Computed values

| Crystal | Symmetry | System | observed | Method | Remark | Result |
|---|---|---|---|---|---|---|
| Mo2N3V | No. 187 | +0.8% biaxial strain parallel to (11-20) | - | PET-OMat-S (machine-learned potential) | - | energy relative to the unstrained cell 3.003 meV/atom; mean in-plane stress, positive in tension 5.991 GPa |
| HfO4W | No. 65 | -1.2% biaxial strain parallel to (001) | - | DFT-PBE | - | lattice constant a 6.742 Å; lattice constant b 6.914 Å; lattice constant c 3.110 Å; density 9.767 g/cm³; mean distance to the nearest neighbour 2.036 Å; shortest distance from W to its first shell of neighbours 2.004 Å |
| sodium bromide (NaBr) | No. 225 | in the AgBr lattice | unstrained NaBr (Fm-3m): band gap = 7.1 eV | GW (G0W0 from LDA) | - | calculated band gap 6.89 eV |
| Br4Hf2N4TiZr | - | ultrathin sheet, +2.25% in-plane biaxial strain | - | DFT-PBE | doubtful | electron affinity 5.25 eV |
| ordered W0.5Mo0.5Se2 | No. 164 | - | - | optB86b-vdW | doubtful: it includes the strain energy of another functional's geometry | energy of formation -0.61 eV/atom |
| CsLuO8S2 | No. 12 | +1% biaxial strain parallel to (100) | - | PBE+D3(BJ) | doubtful | hole mass (harmonic mean over directions) 4.029 m_e |
| SSeW | No. 187 | - | - | PBE+D3(BJ) | - | volume 18.6 Å³/atom |
| B27-titanium monoboride | - | +1.6% biaxial strain parallel to (001) | - | DFT-PBEsol | - | longest distance from Ti to its first shell of neighbours 2.515 Å; strain normal to the (001) plane -0.610 % |
| TaW2 | No. 69 | - | - | CHGNet 0.3.0 (machine-learned potential) | - | bulk modulus 281 GPa |
| BiKMg | No. 129 | +2.25% shear, axes [100] and [001] | - | PET-OMAD-S (machine-learned potential) | - | lowest optical phonon at the zone centre (negative if imaginary) 51.48 cm⁻¹ |
| GeMo2Si7Ta2 | No. 99 | - | - | LAK | - | volume 14.4 Å³/atom |
| wurtzite zinc oxide | - | [0001] axis strained uniaxially by +3% | unstrained ZnO (P63mc): band gap = 3.2 eV (300 K) | AM05 | - | calculated smallest direct gap 0.767 eV |
| Al6As2N3P | No. 8 | [001] axis strained uniaxially by -1.5% | - | revPBE+D3(BJ) | - | volume 14.7 Å³/atom |
| Al3CuNiRu | No. 63 | - | - | DFT (r2SCAN) | - | volume 12.9 Å³/atom |
| LiNbO3-type ZnGeO3 | R3c | +1% biaxial strain in the (0001) plane | - | PBE+D3 | - | mean electron mass 0.18 m_e |
| IrSi4Ti3 | No. 6 | [001] axis strained uniaxially by -1% | - | PET-OMat-S (machine-learned potential) | - | energy relative to the unstrained cell 0.470 meV/atom; uniaxial stress, positive in tension -1.069 GPa |
| scandium aluminate (ScAlO3) | No. 12 | - | ScAlO3 (perovskite, Pnma): density = 4.28 g/cm³ | DFT-PBE | - | density 3.733 g/cm³; mean distance to the nearest neighbour 1.928 Å; lattice constant a 11.04 Å; lattice constant b 3.023 Å; lattice constant c 6.636 Å; β of the conventional cell 105.4 ° |
| zinc silicon nitride (ZnSiN2) | No. 187 | in the ZnGeN2 lattice | - | r2SCAN+rVV10 | - | mean distance to the nearest neighbour 1.862 Å; mean distance from the Si site to its 3 nearest neighbours 1.862 Å |
| ordered Ti0.5Zr0.5O2 | No. 7 | - | ZrTiO4 (Pbcn): formation enthalpy = -2024.1 kJ/mol (298 K) | MACE-MPA-0 (machine-learned potential) | - | energy of formation -3.34 eV/atom |
| NiAs-type aluminum phosphide | No. 194 | +0.5% biaxial strain parallel to (0001) | - | DFT (r2SCAN) | - | lowest optical phonon at the zone centre (negative if imaginary) 176.6 cm⁻¹ |
| Ge7Si5 | No. 5 | - | - | PET-OMat-S (machine-learned potential) | - | elastic Debye temperature 395.8 K |
| Al3La2O9Y | No. 164 | - | - | DFT (r2SCAN) | - | mean electron mass 0.53 m_e |
| O6SnSr2Zr | No. 123 | - | - | DFT-PBE | doubtful: it includes the strain energy of another functional's geometry | energy of formation -2.86 eV/atom |
| Co3Fe2Pt | No. 65 | - | - | MACE-MPA-0 (machine-learned potential) | - | volume 12.4 Å³/atom |
| SSeZr | No. 164 | - | - | rev-vdW-DF2 | - | density 4.710 g/cm³; mean distance to the nearest neighbour 2.608 Å; lattice constant a 3.710 Å; lattice constant c 11.96 Å; mean distance from the Zr site to its 6 nearest neighbours 2.632 Å |
| ScB5N6 | P-62m | - | - | DFT (LDA) | - | calculated band gap 2.27 eV |
| ordered Ge0.5Si0.5S2 | No. 82 | +1% biaxial strain parallel to (001) | - | DFT-PBEsol | - | energy relative to the unstrained cell 0.177 meV/atom; mean in-plane stress, positive in tension 0.188 GPa |
| rhombohedral bismuth selenide | - | - | electron mass = 0.16 m_e (density-of-states, from transport, extrapolated to band edge) | r2SCAN+D3(BJ) | - | mean electron mass 0.13 m_e |
| SeTeW | No. 187 | (0001)-plane biaxial strain: +1%, cell clamped out of plane | - | rev-vdW-DF2 | - | mean distance to the nearest neighbour 2.651 Å; shortest distance from Se to its first shell of neighbours 2.578 Å; longest distance from Se to its first shell of neighbours 2.578 Å |
| SnMoS4 | P21/m | - | - | RPBE | - | density of states within about 0.4 eV of the Fermi level 0.254 states/eV per atom |
| ordered Ga0.5Al0.5P | No. 156 | [0001] axis strained uniaxially by +0.8% | - | GFN1-xTB (tight binding) | without LO-TO splitting | top optical phonon 368 cm-1 |
| Pb3S2Se | P3m1 | - | - | DFT (LDA) | - | mean electron mass 0.36 m_e |